DFT-PBEsol gives ordered CsPbBr1.5Cl1.5 (#8) a volume of 35.1 Å³ per atom.

DFT-r2SCAN predicts that AlCu2Ba (#166) (remark: without LO-TO splitting) has a top optical phonon of 314 cm⁻¹.

DFT-PBEsol gives cristobalite-type AlPO4 (#82) a lowest optical phonon at the zone centre (negative if imaginary) of 112.8 cm⁻¹.

DFT-r2SCAN gives beta-Mg2Si (+2% biaxial strain in the (111) plane, other dimensions held) (remark: without LO-TO splitting) a top optical phonon of 280 cm⁻¹. Experimentally, unstrained Mg2Si (Fm-3m) has a highest zone-centre phonon of 266.9 cm⁻¹ (300 K, infrared-active TO mode).

PET-OMat-S (machine-learned potential) predicts that Ge4C (#12) has a shear modulus (Hill average) of 54.75 GPa, a Young's modulus (Hill average) of 134.1 GPa, a Poisson's ratio (Hill average) of 0.224, a Vickers hardness (empirical estimate) of 8.268 GPa, a longitudinal speed of sound in a polycrystal of 5.330 km/s and a transverse speed of sound in a polycrystal of 3.178 km/s.

DFT-PBEsol gives Sn5Ge4Si (Imm2) (at 4 GPa) a density of states within about 0.2 eV of the Fermi level of 0.079 states/eV per atom.

DFT-r2SCAN predicts that MoTaAs2 (#44) (+2% biaxial strain in the (100) plane) has an electron-phonon coupling constant λ of 0.316 and an electrons' mean free path at 300 K of 6.969 nm.

DFT-HSE06 predicts that MgHfPtZn (F-43m) (at 10 GPa) has a lowest optical phonon at the zone centre (negative if imaginary) of 112.8 cm⁻¹.

DFT-r2SCAN predicts that Ge3SeTe2 (#15) has a volume of 25.2 Å³ per atom.

DFT (LDA) gives CuScMg (#107) a density of states within about 0.2 eV of the Fermi level of 0.805 states/eV per atom and a mean Fermi velocity of 4.175 10⁵ m/s.

DFT-r2SCAN predicts that AgCuAl4 (P4/mmm) has a density of 4.527 g/cm³, a mean distance to the nearest neighbour of 2.504 Å, a lattice constant a of 4.082 Å, a lattice constant c of 6.151 Å and a mean distance from the Al site to its 9 nearest neighbours of 2.731 Å.

vdW-DF3-opt2 gives NiZnSb (#216) a volume of 17.1 Å³ per atom.